DFT results

DFT-HSE06 gives a S-on-Cl substitution in YCaO₂Cl in C2/m (1 in 6) a theoretical widest gap near the Fermi level of 3.633 eV, a theoretical gap between filled and empty levels of 1.696 eV, a net spin moment of the cell of 1 μB and a largest spin moment on one atom of 0.742 μB.

DFT-HSE06 gives a neutral native Ti interstitial in TiIn₂O₅ in Cmcm (32-atom cell) a theoretical widest gap near the Fermi level of 2.021 eV and a theoretical gap between filled and empty levels of 1.182 eV.

DFT-r2SCAN predicts that a Bi-on-Te substitution (site 5 of 7) in HgCd₅MgTe₇ in P1 (1 in 14) has a theoretical widest gap near the Fermi level of 0.683 eV and a theoretical gap between filled and empty levels of 0.000 eV.

PBEsol+D3(BJ) gives a neutral Si vacancy in Cs2SiS3 in C2/m (36-atom cell) a theoretical widest gap near the Fermi level of 1.622 eV and a theoretical gap between filled and empty levels of 0.399 eV.

DFT-HSE06 gives a neutral O vacancy (site 2 of 4) in Lu₂Si₂O₇ in P4₁2₁2 (44-atom cell) a theoretical widest gap near the Fermi level of 4.048 eV and a theoretical gap between filled and empty levels of 4.048 eV. Measurements on undoped Lu2Si2O7 (C2/m) find an optical gap of 7.15 eV (10 K, exciton peak in synchrotron VUV luminescence excitation).

DFT-HSE06 gives NbScO₄ in Pnc2 a theoretical widest gap near the Fermi level of 5.019 eV and a theoretical gap between filled and empty levels of 5.019 eV. In the lab, NbScO4 (P2/c) shows an optical gap of 4.8 eV (from a fit with excitons, not a Tauc plot, at room temperature, by diffuse reflectance, on a powder).

r2SCANh predicts that a K-on-Rb substitution in PdRb₂I₆ in Fm3̄m (1 in 8) has a theoretical widest gap near the Fermi level of 0.563 eV and a theoretical gap between filled and empty levels of 0.563 eV.

DFT-HSE06 predicts that a Pb-on-Mg substitution (site 1 of 2) in clinopyroxene MgGeO₃ in C2/c (8.33% Pb) has a theoretical widest gap near the Fermi level of 3.005 eV and a theoretical gap between filled and empty levels of 3.005 eV. In experiments on undoped MgGeO3 (Pbca), the optical gap is 5.68 eV (polycrystal, 295 K, diffuse reflectance).